Calculated properties

## Ba2GeSe4 (space group P21/m)
QSGW with the vertex results
QP energy gap at the vertex-corrected QSGW level: 3.15 eV
vertex-corrected QSGW direct band gap: 3.15 eV

## Zr4CN3 (space group R-3m)
r²SCAN results
elongation of the equilibrium morphology: 1
flatness of the equilibrium crystal habit: 1.004
percentage area of the main crystallographic form in the equilibrium habit: 96 %
mean specific surface energy of the Wulff polyhedron: 1.63 J/m²
formation energy of a 5 nm nanoparticle: -1.545 eV atom⁻¹
sphericity of the Wulff shape: 0.81

## ScSiO3 (space group P-31m)
r²SCAN results
average volume per atom: 13.0 Å³ per atom

## CaLaGe2 (space group Amm2)
r²SCAN results
average volume per atom: 25.8 Å³ per atom

## Sr2NBr (space group R-3m)
HSE results
theoretical minimum direct energy gap: 2.91 eV
theoretical electronic band gap Eg with SOC included: 2.89 eV

## In2Zr3Te6(001) surface (space group C2/m)
r2SCAN+rVV10 results
surface energy γ: 0.26 J/m²

## K2Ga3 (space group I4/mmm)
r2SCAN+rVV10 results
rigidity modulus: 22 GPa
Young's modulus: 52 GPa

## KSbSe2 (space group P-1)
HSE results
theoretical minimum direct energy gap: 2.13 eV

## Pb3Tb14Se24 (space group C2)
r2SCAN+rVV10 results
rigidity modulus: 32 GPa
Young's modulus: 83 GPa

## K2Cu(C2H3O2N3)2·4H2O (space group P21/c)
r²SCAN results
remark: the magnetic order is undecided
magnetic moment per atom: 0.03 μB per atom

## Ba8Zr3Sb4O24 (space group P-3m1)
HSE results
average volume per atom: 14.5 Å³ per atom

## Y2InGe2 (space group Cmmm)
r²SCAN results
magnetic moment per atom: 0.00 μB per atom

## Sr3Sc2O6 (space group I4/mmm), start: r²SCAN
G0W0@r2SCAN results
minimum over k of Ec(k) − Ev(k) in r2SCAN-based G0W0: 4.67 eV
lowest direct bandgap relative to the fundamental bandgap (one-shot GW from r2SCAN): 0.00 eV

## Ca7Zr4TiO16 (space group Cm)
r²SCAN results
D_calc: 4.34 g cm⁻³
decomposition energy ΔEd (compound minus competing phases): 54 meV/atom
cohesive energy per atom: 6.52 eV atom⁻¹

## Fe7Al (space group I4/mmm)
r2SCAN+rVV10 results
D_calc: 7.39 g cm⁻³
decomposition energy ΔEd (compound minus competing phases): 4 meV/atom
cohesive energy per atom: 4.87 eV atom⁻¹
DOS(EF): 0.42 per eV per atom

## YSbSe3 (space group P21/m)
DD-RSH-CAM with spin-orbit coupling results
theoretical DD-RSH-CAM direct–fundamental gap difference Eg,dir − Eg: 0.42 eV

## olivine-type CaYGaO4
r²SCAN results
D_calc: 4.43 g cm⁻³
decomposition energy ΔEd (compound minus competing phases): -17 meV/atom
cohesive energy per atom: 6.00 eV atom⁻¹

## BeAl2SiN4 (space group Pc)
r2SCAN+rVV10 results
rigidity modulus: 151 GPa
Young's modulus: 370 GPa

## Sb4Te5Se (space group Cm), (40-1) surface
r2SCAN+rVV10 results
surface energy γ: 0.30 J/m²

## Pt2Cu7 (space group Fmmm)
r²SCAN results
average volume per atom: 12.4 Å³ per atom

## Ti4NbSiSb2(100) surface (space group I4/mcm)
r²SCAN results
surface energy γ: 1.54 J/m²

## Sc4C2S (space group Cmcm)
r2SCAN+rVV10 results
ΔHf: -1.12 eV atom⁻¹

## Hf2SnC MAX phase (space group P63/mmc), pH: 7
a Pourbaix diagram (r2SCAN, with tabulated energies of ions and oxides) results
energy above the Pourbaix hull at pH = 7 and E = 1.23 V: 7.24 eV atom⁻¹
atomic fraction lost to dissolution or gas evolution at pH 7 and 1.23 V (excluding O and H): 25 %
volume ratio of oxygen-containing solid products to the parent phase at pH 7 and 1.23 V: 1.5

## LiNbO3-type PbZnO3(11-23) surface (space group R3c)
r2SCAN+rVV10 results
remark: may be polar
surface energy γ: 1.44 J/m²

## gamma-Cu9Al4(110) surface
BEEF-vdW, on RPBE's structures results
adsorption energy ΔE_S calculated with the BEEF-vdW functional: -1.75 eV

## Hg2GeSiP4 (space group I-4)
r²SCAN results
rigidity modulus: 43 GPa
Young's modulus: 109 GPa

## Zr3SnO8 (space group P1), (1-10) surface, on: cation
r²SCAN results
remark: with the H2O split
energy of adsorption of H2O at a metal or metalloid ion site: -1.97 eV

## Sc4Ni3Ir (space group Im-3m)
r²SCAN results
magnetic moment per atom: 0.00 μB per atom

## Ca2Al2Sn2O9(110) surface (space group Pbcn)
r²SCAN results
surface energy γ: 1.51 J/m²

## ThRu2P2 (space group Pnma)
HSE results
theoretical minimum direct energy gap: 0.67 eV
theoretical electronic band gap Eg with SOC included: 0.55 eV

## Pd3Te4 (space group C2/m)
r2SCAN+rVV10 results
average volume per atom: 23.2 Å³ per atom

## Bi8CuSi7O28 (space group P1)
r²SCAN results
D_calc: 6.59 g cm⁻³
cohesive energy per atom: 5.09 eV atom⁻¹